Simulation summary

Calculations on Al5AsP2Sb2 in P1 with WC yield a harmonic average of the effective mass of holes over crystal directions of 0.280 m_0.

Calculations on Sc₂YLaO₆ in Pmn2₁ with DFT (LDA) (remark: doubtful) yield a harmonic average of the effective mass of holes over crystal directions of 1.010 m_0.

Calculations on ZnMg₃Te₄ in P4̄3m with GLLB-SC yield a harmonic average of the effective mass of holes over crystal directions of 0.422 m_0.

Calculations on Mg2PBr in P-6m2 with GLLB-SC yield a harmonic average of the effective mass of holes over crystal directions of 0.775 m_0.

With DFT-PBE, we obtain for SiGeCOS in Cc (remark: doubtful) a harmonic average of the effective mass of holes over crystal directions of 2.449 m_0.

With DFT-r2SCAN, we obtain for NaO₃I in P2₁3 a harmonic average of the effective mass of holes over crystal directions of 3.746 m_0.

Calculations on Al₂InScN₄ in Pm with DFT-PBE (remark: doubtful) yield a harmonic average of the effective mass of holes over crystal directions of 0.726 m_0.

Calculations on Lu₂SO₂ in Ima2 with PBEsol+D3 yield a harmonic average of the effective mass of holes over crystal directions of 1.639 m_0.

When InP (zincblende, F-43m) is measured, the hole mass is 0.6 m_e. With DFT-PBE, we obtain for InP in I-4m2 a harmonic average of the effective mass of holes over crystal directions of 0.088 m_0.

With optB88-vdW, we obtain for ZrGeHf4O12 in I222 (remark: doubtful) a harmonic average of the effective mass of holes over crystal directions of 2.724 m_0.

With TPSS, we obtain for tetragonal YPO₄ a harmonic average of the effective mass of holes over crystal directions of 2.843 m_0.

With PBE+U, we obtain for CeBaO₂F₂ in R3m (remark: doubtful) a harmonic average of the effective mass of holes over crystal directions of 6.830 m_0.

With rev-vdW-DF2, we obtain for Ge₄SSe₃ in Pmc2₁ a harmonic average of the effective mass of holes over crystal directions of 0.370 m_0.

With DFT (LDA), we obtain for a sheet of Sn2SSe in Pmc21 (3 layers) a harmonic average of the effective mass of holes over crystal directions of 0.227 m_0.

Calculations on Cd₂Mg₂Se₃S in Cm with DFT-PBEsol yield a harmonic average of the effective mass of holes over crystal directions of 0.421 m_0, a Hill shear modulus of 15.09 GPa, an isotropic Young's modulus in the Voigt–Reuss–Hill (VRH) scheme of 41.26 GPa, a frequency of the highest optical mode at Γ in the computed cell of 320.0 cm-1, a ΔH_mix relative to MgCdS₂ (P3m1) and MgCdSe₂ (P3m1) of 10.30 meV per atom and a Poisson's ratio (Voigt–Reuss–Hill average) of 0.367.

Calculations on PbSr₃Li₄N₄ in I4̄2m with vdW-DF-C09 yield a harmonic average of the effective mass of holes over crystal directions of 2.243 m_0.

Experimentally, InSe (gamma-rhombohedral, R3m) has a hole mass of 0.17 m_e (along c, quoted measured value from earlier work). Calculations on ε-InSe in P-6m2 with PBE+D3(BJ) yield a harmonic average of the effective mass of holes over crystal directions of 0.107 m_0.

Calculations on AlGa3As3Sb in Pmm2 with DFT-PBEsol (remark: doubtful) yield a harmonic average of the effective mass of holes over crystal directions of 0.080 m_0.

With DFT-PBE, we obtain for TaAg₂CuS₂Te₂ in Cmm2 a harmonic average of the effective mass of holes over crystal directions of 0.565 m_0 and a ΔH_mix relative to Cu₃TaS₂Te₂ (Cmm2) and Ag₃TaS₂Te₂ (Cmm2) of -7.586 meV per atom.

With DFT-PBEsol, we obtain for GaAlIn₂O₆ in Cm (remark: doubtful) a harmonic average of the effective mass of holes over crystal directions of 2.759 m_0.

With LDA (VWN), we obtain for a 2D form of In₂TeSe in R3m (2-layer stack) a harmonic average of the effective mass of holes over crystal directions of 1.517 m_0.

Calculations on Hf4TiS10 in C2/m with DFT (LDA) (remark: doubtful: the gap is so narrow that the bands may be inverted) yield a harmonic average of the effective mass of holes over crystal directions of 0.560 m_0.

Calculations on a 2D form of Sn₃GeSe₈ in P3̄m1 (1L) with DFT (LDA) yield a harmonic average of the effective mass of holes over crystal directions of 0.320 m_0.

With GLLB-SC, we obtain for Ga₂TeSe in P3m1 a harmonic average of the effective mass of holes over crystal directions of 0.187 m_0.